Compound & Symmetry & Case & Theory & Remark & Result & experiment \\
\hline
ordered In0.5Al0.5N & #156 & - & GGA-PBEsol & - & volume per atom 12.9 Å^3/atom & - \\
lithium bismuthate & #167 & fixed LiNbO3 cell & GGA-PBEsol & - & calculated direct gap E_g,dir 1.375 eV & unstrained LiBiO3 (Pccn): band gap = 1.63 eV \\
Li4Ag2ZnSn & R3m & on the lattice of Li4Ag2ZnGe & GGA-PBEsol & - & electronic density of states near the Fermi level (within about 0.2 eV) 0.265 states/eV per atom & - \\
cesium strontium chloride & #1 & shear strain of +1.5% between the [100] and [010] directions & HSE06@PBE & - & calculated E_g 6.27 eV & - \\
CdAuP3 & C2/m & -3% biaxial strain in the (010) plane & WC & - & volume per atom 19.2 Å^3/atom & - \\
ScGe2SbTe5 & P3m1 & at 1 GPa & HSE & doubtful: the step to a band edge, which was taken from another method's bands, may not hold here & calculated direct gap E_g,dir 0.561 eV & - \\
Sn3SO6 & #63 & - & r2SCAN+rVV10 & - & volume per atom 16.4 Å^3/atom & - \\
SnSi4C5 & R3m & +3% biaxial strain in the (0001) plane, other dimensions held & LAK & - & electron effective mass m* 0.38 mₑ & - \\
Rb5CuSe3 & #189 & - & HSE & - & calculated E_g 1.31 eV & - \\
molybdenum phosphide & #109 & - & GGA-PBE & - & electronic density of states near the Fermi level (within about 0.2 eV) 0.626 states/eV per atom; mean Fermi speed 3.856 10⁵ m/s & - \\
In2AlPAs2 & Cm & at 4 GPa & GGA-PBE & - & electron effective mass m* 0.06 mₑ & - \\
rutile titanium dioxide & - & - & GGA-PBEsol & - & formation enthalpy -3.09 eV atom⁻¹ & formation enthalpy = -3.261 eV/atom (298 K, CODATA review of thermochemical data) \\
chalcopyrite beryllium silicon nitride & - & uniaxial ε_[001] = +2.4%, ε_⊥ = 0 & PBE0@PBE & - & calculated direct gap E_g,dir 5.611 eV & - \\
Fe7Co & P2/m & - & r²SCAN & doubtful: it includes the strain energy of another functional's geometry & formation enthalpy -0.03 eV atom⁻¹ & - \\
α-Ta5Si3 & I4/mcm & +1% biaxial strain in the (110) plane & WC & - & electronic density of states near the Fermi level (within about 0.4 eV) 0.374 states/eV per atom & - \\
silver chromium disulfide & #160 & uniaxially strained by -1.5% along [1-100] & SevenNet-0 (machine-learned potential) & - & total energy per atom referenced to zero strain 0.824 meV/atom; uniaxial stress σ (positive in tension) -0.951 GPa & - \\
Al3V3N8 & #174 & - & DFT-LDA & - & wavenumber of the lowest-lying optical phonon at the Brillouin zone centre (negative if imaginary) 81.34 cm⁻¹ & - \\
rock-salt tin monoselenide & #225 & - & GGA-PBE & - & volume per atom 27.8 Å^3/atom & volume = 27.27 Å³/atom (diffraction) \\
half-Heusler MgCuSb & - & -1.5% equibiaxial strain in (001) & AM05 & - & calculated E_g 0.00 eV & - \\
MgSc7 & #187 & +2.4% (0001) biaxial strain, out-of-plane dimension fixed & DFT-LDA & - & electronic density of states near the Fermi level (within about 0.2 eV) 1.941 states/eV per atom; total energy per atom referenced to zero strain 10.69 meV/atom; ⟨σ_∥⟩ (tension positive) 3.129 GPa & - \\
cubic CsGeBr3 & Pm-3m & at 0.5 GPa & GGA-PBE & - & volume per atom 34.6 Å^3/atom & - \\
Sb2S2Te & #139 & - & PBE+D3 & doubtful & electronic density of states near the Fermi level (within about 0.2 eV) 0.150 states/eV per atom & - \\
ordered InTe0.5Se0.5 & - & nanosheet & GLLB-SC & - & electron effective mass m* 0.20 mₑ & - \\
ordered NaCl0.8Br0.2 & #166 & -1.5% equibiaxial strain in (0001) & GGA-PBEsol & without LO-TO splitting & ω_max(Γ) 251 cm⁻¹ & - \\
Ta3As5 & Pmmm & at 8 GPa & r²SCAN & - & volume per atom 16.2 Å^3/atom & - \\
Ca2BeF6 & #71 & - & PBE+D3(BJ) & - & m_h* (harmonic average over directions) 3.175 mₑ & - \\
W2NbMoGe2Si6 & Pm & -1% biaxial strain in the (001) plane & r2SCAN+rVV10 & - & electronic density of states near the Fermi level (within about 0.4 eV) 0.210 states/eV per atom & - \\
Ge2NPO & #9 & +3.6% (001) biaxial strain, out-of-plane dimension fixed & GGA-PBEsol & - & average distance from each atom to its closest neighbor 1.914 Å; min. P–1NN distance 2.298 Å; longest P bond length in the first coordination shell 2.325 Å & - \\
CsCl-type cesium bromide & #221 & pressure: 2 GPa & SCAN & doubtful & m_h* (harmonic average over directions) 1.026 mₑ & - \\
ordered MoS0.5Se1.5 & #156 & -0.75% equibiaxial strain in (0001) & PBE+D3(BJ) & doubtful & static relative permittivity 14.4 & - \\
HfWO4 & Pc & -0.5% biaxial strain in the (001) plane & DFT-LDA & - & electronic density of states near the Fermi level (within about 0.4 eV) 0.322 states/eV per atom; total energy per atom referenced to zero strain 0.670 meV/atom; ⟨σ_∥⟩ (tension positive) -1.935 GPa & - \\
ordered GaSe0.5S0.5 & - & nanosheet, +1% in-plane biaxial strain & r²SCAN & - & electron effective mass m* 0.22 mₑ & - \\